Computed values

When CCdTi2 MAX phase is calculated with PBE, the average DOS within approximately ±0.2 eV of the Fermi level is 0.636 states/eV per atom.

When GeSi2C2Sn (Imm2) (-0.5% uniaxial strain along [010]) is calculated with PBEsol, the volume per atom is 15 Å³ per atom.

When As5Ga2In3 (I-4m2) (-1% (100) biaxial strain) is calculated with GFN1-xTB (tight binding), the volume per atom is 25 Å³ per atom.

We ran PBEsol on NbO5V (Cm) (-1.2% (001) biaxial strain) and found that its me* is 1.33 m_e.

We ran PBE+U on As2Fe2MnO10 (Fddd) and found that its volume per atom is 12 Å³ per atom.

When Re4S3Te5 (P3m1) is calculated with LDA, the volume per atom is 21 Å³ per atom.

We ran rev-vdW-DF2 on CGe (P63/mmc) (at p = 2 GPa) and found that its volume per atom is 15 Å³ per atom.

We ran AM05 on GeSi3 (P-4m2) and found that its bulk modulus K is 84 GPa.

We ran PBE on Hf3O10Sr4 (I4/mmm) (remark: doubtful) and found that its heat of formation is -3.2 eV/atom.

We ran PBEsol on Ge3Sn3N8 (Pm) (remark: doubtful) and found that its hole conductivity effective mass (directional harmonic mean) is 1.583 m_e.

We ran PBE on InN3Sc2 (C2/m) (C2/m ordered phase, 50% dissimilar pairs) and found that its heat of formation is -1.1 eV/atom.

When PtS2Se2Ti (P-3m1) is calculated with rev-vdW-DF2, the volume per atom is 20 Å³ per atom.

We ran HSE06 on InS (P63/mmc) (input structure in space group P63/mmc) and found that its calculated smallest direct gap is 1.653 eV. Experimentally, InS (orthorhombic, Pnnm) has a smallest direct gap of 2.58 eV (single crystal, 10 K, optical absorption).

We ran optB86b-vdW+U on O5TiW (Pm) and found that its calculated smallest direct gap is 1.611 eV.

We ran PBEsol on MgO3Si (Cm) and found that its volume per atom is 10 Å³ per atom. In the lab, MgO3Si (Pbca) shows a volume of 10.43 Å³/atom (diffraction).

We ran HSE06@PBE on Rb2Se3 (Cmc21) (-0.75% strain applied along the [010] axis) and found that its calculated smallest direct gap is 1.441 eV.